First-principles data

RuC4O4F6 in P-1; derived from the RPA on the spins' coupling (on r²SCAN+U's orbitals) (remark: too small to rank the orders); RPA stabilisation of the most favourable antiparallel state with respect to the ferromagnet 0.0 meV per magnetic atom
rock salt lithium bromide in Fm-3m; diffusion Monte Carlo on cohesion (with LDA's fixed nodes, against r²SCAN); change in cohesive energy on going from DFT to diffusion QMC 0.14 eV/atom
Rb3GaF6 in Fm-3m; HSE06 hybrid DFT; calculated band gap 8.17 eV
rhombohedral lanthanum ferrite in R-3c; the RPA on the spins' coupling (on r²SCAN+U's orbitals); RPA ferromagnetic stabilization energy -215 meV per magnetic atom; RPA superexchange coupling across one anion -35.9 meV
Li4BeF6 in Cc; r2SCAN meta-GGA; E_f -3.23 eV/atom
Hf2CoIn(1 0 0) surface in C2/m, no spin; r2SCAN meta-GGA; work function Φ 3.00 eV
CaCu5-type YCu5 in P6/mmm; revTPSS; volume 14.3 Å^3/atom [lab value: volume = 14.76 Å³/atom (diffraction)]
Sc3HgN in Pm-3m, (110) surface; r2SCAN meta-GGA; work function Φ 2.64 eV
SrMn4O8 in C2/m; derived from the RPA on the spins' coupling (on r²SCAN+U's orbitals); RPA stabilisation of the most favourable antiparallel state with respect to the ferromagnet 0.5 meV per magnetic atom
Sc5ZrCo4 in Cm; r2SCAN meta-GGA; volume 18.0 Å^3/atom
Ir2Si3(01-12) surface in R-3c; r2SCAN meta-GGA; surface energy σ 1.31 J/m^2
NaCl-type cesium fluoride(1 1 0) surface; r²SCAN+rVV10; surface energy σ 0.33 J/m^2